Simulation summary

Q: What does r²SCAN+rVV10 give for tetragonal Al2TiRb2P4 (space group P4_2/mcm)?
A: The enthalpy of formation is -0.78 eV atom⁻¹.

Q: What does r²SCAN give for tetragonal AlNiSc2 (space group P4/mmm)?
A: The enthalpy of formation is -0.47 eV atom⁻¹.

Q: What does r²SCAN+rVV10 give for rhombohedral SnScYSe4 (space group R3m)?
A: The enthalpy of formation is -1.52 eV atom⁻¹.

Task: estimate the r²SCAN result for HfMo (space group Pm-3m).
Answer: enthalpy of formation 0.05 eV atom⁻¹

Q: What does r²SCAN give for rhombohedral MgGeSe2 (space group R-3m)?
A: The enthalpy of formation is -0.75 eV atom⁻¹.

Q: What does r²SCAN give for tetragonal yttrium oxide chloride?
A: The enthalpy of formation is -3.42 eV atom⁻¹.
In experiments on YOCl (P4/nmm), the formation enthalpy is -1005 kJ/mol (powder, 298 K, solution calorimetry in 4 N HCl).

Task: estimate the r²SCAN+rVV10 result for orthorhombic PdBiPr4Se3 (space group Amm2).
Answer: enthalpy of formation -1.64 eV atom⁻¹

Task: estimate the r²SCAN+rVV10 result for monoclinic Be13Cu2Te14 (space group Pm).
Answer: enthalpy of formation -0.39 eV atom⁻¹

Task: estimate the r²SCAN result for trigonal ScMg2O3 (space group P-3m1).
Answer: enthalpy of formation -2.94 eV atom⁻¹

Task: estimate the r²SCAN+rVV10 result for cubic zinc(II) selenide.
Answer: enthalpy of formation -0.83 eV atom⁻¹
In the lab, it shows a formation enthalpy of -163 kJ/mol (298 K).

Task: estimate the r²SCAN result for orthorhombic NiTaMgLiK4As4 (space group I222).
Answer: enthalpy of formation -0.64 eV atom⁻¹

Q: What does r²SCAN give for tetragonal PdZn2O3 (space group P-4m2)?
A: The enthalpy of formation is -1.26 eV atom⁻¹.

Q: What does vdW-DF3-opt2 give for trigonal Pt5TeSe3 (space group P3m1)?
A: The enthalpy of formation is -0.18 eV atom⁻¹.

Q: What does r²SCAN+U give for monoclinic Ti3CrCu3HoO12 (space group P2/c)?
A: The enthalpy of formation is -2.54 eV atom⁻¹.

Task: estimate the r²SCAN result for Ca9Pd (space group P-3m1).
Answer: enthalpy of formation -0.13 eV atom⁻¹

Q: What does HSE give for HfTiTa4O8N4 (space group P21)?
A: The enthalpy of formation is -2.47 eV atom⁻¹.

Q: What does HSE06+D3 give for hexagonal ordered WTe0.5Se1.5 (space group P-6m2)?
A: The enthalpy of formation is -0.43 eV atom⁻¹.

Q: What does GGA-PBEsol give for trigonal Ga2Zn2DyLa (space group P3m1)?
A: The enthalpy of formation is -0.59 eV atom⁻¹.

Q: What does r²SCAN give for tetragonal HfNi2S4 (space group I4_1/a)?
A: The enthalpy of formation is -0.98 eV atom⁻¹.

Task: estimate the r²SCAN result for tetragonal ZrSc3N4 (space group I4/mmm).
Answer: enthalpy of formation -2.17 eV atom⁻¹

Q: What does r²SCAN give for Cr3BeSiB4 (space group Imm2)?
A: The enthalpy of formation is -0.34 eV atom⁻¹.

Task: estimate the HSE result for triclinic Au5Gd3O12 (space group P-1).
Answer: enthalpy of formation -1.36 eV atom⁻¹

Task: estimate the r²SCAN result for Ba2MgP2 (space group Pnma).
Answer: enthalpy of formation -1.12 eV atom⁻¹

Q: What does r²SCAN+U give for GdNiO2 (space group C2/m)?
A: The enthalpy of formation is -2.39 eV atom⁻¹.